Simulation summary

Task: estimate the r²SCAN result for lanthanum orthoniobate (LaNbO4) [P2_1/c, monoclinic].
Answer: volume 14 Å3/atom
Experimentally, LaNbO4 (C2/c) has a volume of 13.95 Å³/atom (diffraction).